With DFT (PBEsol), we obtain for CaCdAg4 (F-43m, #216) a lowest optical phonon at the zone centre (negative if imaginary) of 43.60 cm⁻¹, an electron-phonon coupling constant λ of 0.402 and an electrons' mean free path at 300 K of 8.822 nm.

With DFT (PBEsol), we obtain for LiNaAl2S4 (I-4, #82) (cell parameters taken from LiAgAl2S4) a lowest optical phonon at the zone centre (negative if imaginary) of 87.89 cm⁻¹, a mean electronic relative permittivity of 4.264, a long-wavelength refractive index (mean over directions) of 2.065 and a birefringence (extraordinary less ordinary index) of 0.053.

Calculations on Sc4PAsBi2 (P2/m, #10) (+1.8% [010]/[001] shear strain) with r2SCAN meta-GGA (remark: without LO-TO splitting) yield a top optical phonon of 281 cm-1.

With DFT (PBEsol), we obtain for SrIr3Ga2 (P6/mmm, #191) an elastic constant C44 of 82.59 GPa, a Drude plasma energy (mean over directions) of 5.520 eV, a Drude plasma energy (in the basal plane) of 3.925 eV, a Drude plasma energy (along c) of 7.785 eV, a resistivity times mean free path, ρλ (mean over directions) of 11.06 10⁻¹⁶ Ω m² and a resistivity times mean free path, ρλ (in the basal plane) of 15.90 10⁻¹⁶ Ω m².

With DFT (PBEsol), we obtain for Cu6AsN (Fm-3m) an energy of formation of 0.4 eV/atom.

Calculations on quartz (silica) (P3221, #154) (P = 3 GPa) with TPSS yield a volume of 12 Å³/atom. As measured, SiO2 (P3221) at ambient pressure has a volume of 12.56 Å³/atom (298 K, diffraction).

Calculations on Zn6SeO5 (P31m) with r2SCAN meta-GGA yield an energy of formation of -1.4 eV/atom.

Calculations on ZnN6 (C2, #5) with DFT (PBEsol) yield a lowest optical phonon at the zone centre (negative if imaginary) of 54.27 cm⁻¹, a mean electronic relative permittivity of 3.071 and a long-wavelength refractive index (mean over directions) of 1.752.